DFT results

## LaOS (Cmce)
vdW-DF-cx results
volume: 19.0 Å³ per atom
experimental value: volume 19.43 Å³/atom (diffraction)

## wurtzite Ge0.5Si0.5
HSE06 hybrid DFT results
computed least direct gap: 1.10 eV

## Bi2Sc2Hf3S12 (C2/m)
r2SCAN+rVV10 results
volume: 23.9 Å³ per atom

## Li5SrMgN3 (R3m, No. 160)
r2SCAN meta-GGA results
formation energy: -0.56 eV per atom

## KVSi2O6 (C2/c, No. 15)
r2SCAN+U results
density: 3.52 g/cm³
energy above competing phases: 11 meV/atom

## K3VAs2 (Ibam, No. 72)
r2SCAN meta-GGA results
density: 2.81 g/cm³
cohesive energy: 2.71 eV/atom
states at Fermi level: 0.148 per eV per atom

## KCo4O8 (P63/mmc)
r2SCAN meta-GGA results
volume: 13.3 Å³ per atom

## MnCoB (P4/mbm)
r2SCAN meta-GGA results
largest atomic moment: 3.04 μB
magnetisation: 1.85 T
size of the spin polarisation at Fermi level: 19 %

## Na3LaP2 (P-3m1, No. 164)
r2SCAN meta-GGA results
magnetic moment: 0.00 μB per atom

## Ba3(O2)F4 (C2/m), gap: HSE06
the Bethe-Salpeter equation (on r2SCAN's bands) results
binding energy of the lowest singlet exciton by the Bethe-Salpeter equation: 2.007 eV
height of the first bright exciton above the lowest singlet: 1288 meV
total oscillator strength of the first bright exciton: 0.11 per nm³
best-polarised oscillator strength of the first bright exciton: 0.3 per nm³
height of the lowest singlet exciton above the lowest triplet: 1033.3 meV

## Rb3TaS4 (I-43m, No. 217)
r2SCAN meta-GGA results
volume: 32.9 Å³ per atom

## ScPdAgSi2 (I-4m2, No. 119), non-spin-polarized
r2SCAN meta-GGA results
formation energy: -0.54 eV per atom

## KCuO (I4/mmm, No. 139)
r2SCAN meta-GGA results
volume: 19.6 Å³ per atom
experimental value: volume 19.82 Å³/atom (diffraction)

## Fe4N3 (Pm-3m, No. 221)
r2SCAN meta-GGA results
magnetic moment: 1.82 μB per atom

## Lu2SbO3Br3 (C2/m)
r2SCAN+D4 results
density: 7.02 g/cm³
energy above competing phases: 36 meV/atom

## GdPdAl (P-62m, No. 189)
DFT (PBE) results
volume: 20.5 Å³ per atom